Simulation summary

With GW (G0W0 from PBE), we obtain for α-tin(II) selenide (Pnma, #62) (+1.5% [010] uniaxial strain) a calculated energy gap of 0.86 eV. In experiments on unstrained SnSe (Pnma), the band gap is 0.88 eV (polycrystal, 95% dense, UV-Vis-NIR reflectance). With HSE06, we obtain for monoclinic AgCrO2 (silver chromium dioxide) (C2/m, #12) a calculated energy gap of 3.03 eV. In experiments on AgCrO2 (R-3m), the band gap is 1.68 eV. Calculations on tetragonal ordered Hg0.5Zn0.5Te (P-4m2, #115) (+3% isotropic strain within the (110) plane) with PBEsol yield a calculated energy gap of 0.00 eV. With HSE06@PBE, we obtain for WSSe (P-6m2) (P-6m2 order with 7% unlike pairs) a calculated energy gap of 0.86 eV. Measurements on WSSe (P3m1) find an optical gap of 1.9 eV (film, 1 layer, 0 K, photoluminescence). With HSE06, we obtain for trigonal ordered CdS0.5Se0.5 (P3m1, #156) (-1.5% isotropic strain within the (11-20) plane) a calculated energy gap of 1.46 eV. Calculations on rhombohedral ordered Ba0.25Sr0.75F2 (R-3m, #166) (-0.5% isotropic strain within the (0001) plane) with PBEsol yield a calculated energy gap of 6.73 eV. With PBE+rVV10L, we obtain for tetragonal PbTi2SiO6 (P4/mmm, #123) a calculated energy gap of 1.55 eV. With HSE06@PBE, we obtain for monoclinic Au2BiAsO8 (C2, #5) (+2% [100] uniaxial strain) a calculated energy gap of 2.44 eV. Calculations on rhombohedral ordered Mg0.5Zn0.5Se (R3m, #160) with r2SCAN yield a calculated energy gap of 2.27 eV. With r2SCAN, we obtain for cubic Li2MgIn (Fm-3m, #225) a calculated energy gap of 0.00 eV. With HSE06@PBE, we obtain for monoclinic ordered Na0.5Li0.5Ta0.5Nb0.5O3 (C2, #5) a calculated energy gap of 5.85 eV. With HSE06@PBE, we obtain for KTlH2O2 (Amm2) (at 6 GPa) a calculated energy gap of 2.87 eV. With revTPSS, we obtain for monoclinic ordered Si0.5Ge0.5 (Cm, #8) (+3.6% isotropic strain within the (001) plane) a calculated energy gap of 0.00 eV. Experiment gives Si0.5Ge0.5 (alloy, amorphous) an optical gap of 1.45 eV (film, hydrogenated a-Si,Ge:H, about 50 at.% Ge, glow discharge, Tauc plot). Calculations on orthorhombic AgSbPCl (Amm2, #38) with PBE+D3(BJ) yield a calculated energy gap of 0.00 eV. With rev-vdW-DF2, we obtain for ScGe2SbTe5 (P3m1) a calculated energy gap of 0.41 eV. Calculations on Li8PbO6 (R-3) with PBEsol yield a calculated energy gap of 2.29 eV. With r2SCAN, we obtain for monoclinic Hf4CN3 (C2/m, #12) (initial structure: C2/m, variant 2) a calculated energy gap of 0.00 eV. Calculations on orthorhombic Fe2AgCo (Cmmm, #65) (using the Fe2RhCo cell parameters) with LDA yield a calculated energy gap of 0.00 eV. Calculations on orthorhombic ordered AlAs0.75Sb0.25 (Amm2, #38) (using the Ga4As3Sb cell parameters) with HSEsol yield a calculated energy gap of 1.43 eV. With optB88-vdW, we obtain for cubic Ba2AgSb (Fm-3m, #225) (+3% isotropic strain within the (001) plane) a calculated energy gap of 0.16 eV. With LDA, we obtain for willemite-II trisilicon tetranitride a calculated energy gap of 3.93 eV. Measurements on Si3N4 (amorphous) find a band gap of 5.0 eV (298 K). With LDA, we obtain for trigonal NbMo3C2N2 (P3m1, #156) (-1.6% [11-20] uniaxial strain) a calculated energy gap of 0.00 eV. Calculations on monoclinic YSc2In3N6 (Cm, #8) (+2.4% isotropic strain within the (001) plane) with HSE03 yield a calculated energy gap of 2.03 eV. With HSEsol, we obtain for monoclinic ordered Hg0.25Cd0.75S0.75Te0.25 (Cm, #8) a calculated energy gap of 0.86 eV.